First-principles data

Task: estimate the DFT-LDA result for Ge₂SbInTe₅ (space group P3m1).
Answer: mean atomic volume 28 Å^3/atom

Task: estimate the SevenNet-l3i5 (machine-learned potential) result for ZrSO₅ (space group Pnma).
Answer: mean atomic volume 17 Å^3/atom

Task: estimate the vdW-DF-cx result for AuAlPCl (space group R3m).
Answer: mean atomic volume 19 Å^3/atom

Task: estimate the DFT (PBEsol) result for yttrium niobate (space group I4̄m2).
Answer: mean atomic volume 15 Å^3/atom
Experimentally, YNbO4 (C2/c) has a volume of 12.36 Å³/atom (diffraction).

Task: estimate the PBE+U result for Mn₃OF₅ (space group C2/m).
Answer: mean atomic volume 13 Å^3/atom

Q: What does rSCAN give for NaMoS₃ (space group Pm3̄m) (P = 3 GPa)?
A: The mean atomic volume is 20 Å^3/atom.

Q: What does r2SCAN meta-GGA give for Cs₂AgCuO₂ (space group C2/m)?
A: The mean atomic volume is 28 Å^3/atom.

Task: estimate the DFT (PBE) result for MoPtSi (space group F4̄3m).
Answer: mean atomic volume 17 Å^3/atom

Q: What does DFT (PBE) give for ScInN₂ (space group P3m1) ((0001) biaxial strain, ε = +2.4%)?
A: The mean atomic volume is 16 Å^3/atom.

Task: estimate the MACE-MPA-0 (machine-learned potential) result for La₂Ni₂Ga₃Al (space group Amm2) ((010) biaxial strain, ε = -3%).
Answer: mean atomic volume 19 Å^3/atom

Task: estimate the r2SCAN meta-GGA result for LaTaP₂Cl₂ (space group R3̄m) (P = 2 GPa).
Answer: mean atomic volume 23 Å^3/atom

Task: estimate the SevenNet-l3i5 (machine-learned potential) result for Hf4ZrCN4 (space group R3m).
Answer: mean atomic volume 12 Å^3/atom